DFT results

Calculations on the (11-20) facet of Ba2PdGe (No. 160) (4.5 Å thick) with r2SCAN meta-GGA yield a theoretical bandgap of 0.00 eV.

Calculations on BeTlCl3 (No. 12) with HSEsol yield a theoretical bandgap of 5.11 eV.

With HISS, we obtain for the (010) facet of RuIrCo3 (No. 44) (5.3 Å thick) a theoretical bandgap of 0.00 eV.

Calculations on LiMgH3 (No. 148) with vdW-DF-cx yield a theoretical bandgap of 4.00 eV.

Calculations on CsLi3Nb4S12 (No. 204) with DFT (PBEsol) yield a theoretical bandgap of 0.00 eV.

With DFT-LDA, we obtain for the (100) surface of AgHg2AlS4 (I-42m) (8.6 Å film) a theoretical bandgap of 1.31 eV.

With r2SCAN+SOC, we obtain for the (100) facet of LaCu2GaGe (No. 129) (8.4 Å thick) a theoretical bandgap of 0.00 eV.

With HSE06 hybrid DFT, we obtain for the (001) surface of Ir2Si (Pnma) (15.3 Å film) a theoretical bandgap of 0.00 eV.

With DFT (PBEsol), we obtain for the (100) surface of PdTi2Ge2 (P4/mbm) (9.6 Å film) a theoretical bandgap of 0.00 eV.

Calculations on the (100) facet of Sc5Al3 (No. 139) (8.7 Å thick) with DFT (PBEsol) yield a theoretical bandgap of 0.00 eV.

With HISS+SOC, we obtain for the (110) facet of LiBaGaP2 (No. 12) (7.6 Å thick) a theoretical bandgap of 1.79 eV.

Calculations on the (010) facet of V2TiMoO8 (No. 35) (9.9 Å thick) with HSE06 hybrid DFT yield a theoretical bandgap of 0.00 eV.

With r2SCAN meta-GGA, we obtain for the (100) facet of SnGeSSe (No. 59) (9.9 Å thick) a theoretical bandgap of 0.00 eV.

With HSE06 hybrid DFT, we obtain for In4AlSb5 (No. 119) a theoretical bandgap of 0.63 eV.

With HSEsol+SOC, we obtain for an isolated sheet of SnAs (No. 160) (layer count 3) a theoretical bandgap of 0.55 eV.

Calculations on the (111) facet of Cs2NpBr6 (No. 225) (6.3 Å thick) with DFT (PBEsol) (remark: doubtful: the run may have ended in a false, metastable or unconverged electronic or spin state) yield a theoretical bandgap of 0.20 eV.

With r2SCAN meta-GGA, we obtain for the (010) surface of Al2O3 (C2/c) (8.6 Å film) a theoretical bandgap of 4.18 eV. When bulk Al2O3 (α (corundum), R-3c) is measured, the band gap is 9.0 eV (approximate value).

With HSE06 hybrid DFT, we obtain for the (100) facet of In3Se2 (No. 43) (6.1 Å thick) a theoretical bandgap of 0.00 eV.

Calculations on Tl3GaS4 (No. 97) with DFT-LDA yield a theoretical bandgap of 0.00 eV.

With TM, we obtain for the (10-10) facet of Hf2N (No. 164) (8.3 Å thick) a theoretical bandgap of 0.00 eV.

Calculations on CuSnSbSe3 (No. 11) with r2SCAN meta-GGA yield a theoretical bandgap of 0.49 eV.

With HSE06 hybrid DFT, we obtain for the (010) facet of AcHO2 (No. 11) (12.2 Å thick) a theoretical bandgap of 3.73 eV.

Calculations on the (100) facet of Cd4ZnS4Te (No. 119) (6.2 Å thick) with DFT (PBEsol) yield a theoretical bandgap of 1.07 eV.

Calculations on low-temperature orthorhombic NaCN (No. 59) with DFT-LDA yield a theoretical bandgap of 4.92 eV.

With HISS, we obtain for Cs3K2AuAs2 (R-3m) a theoretical bandgap of 1.82 eV.

With HSEsol, we obtain for a thin film exposing the (10-10) face of RuB (approximately 12 Å thick, with P on the outermost B sites) a theoretical bandgap of 0.00 eV.

Calculations on Zr2CrN3 (No. 71) with HSE06 hybrid DFT yield a theoretical bandgap of 0.00 eV.

With vdW-DF-C09, we obtain for a thin film exposing the (100) face of Pt2Pd2Sn (thickness ≈ 9 Å, indexed as {100} in the underlying tetragonal cell) a theoretical bandgap of 0.00 eV.

With HLE16, we obtain for the (110) surface of HfS (I41md) (17.9 Å film) (remark: doubtful: the gap is so narrow that the bands may be crossed or inverted) a theoretical bandgap of 0.10 eV.

Calculations on the (010) surface of Ti3Se4 (C2/m) (8.7 Å film) with HSE06 hybrid DFT yield a theoretical bandgap of 0.00 eV. Experiment gives bulk Ti3Se4 (C2/m) a band gap of 0 eV (metallic, no gap).

With HISS, we obtain for the (101) facet of Y3Pt2Ni (No. 123) (13.0 Å thick) a theoretical bandgap of 0.00 eV.

With HSE06 hybrid DFT, we obtain for the (0001) surface of Ta2W3Mo2 (R-3m) (12.9 Å film) a theoretical bandgap of 0.00 eV.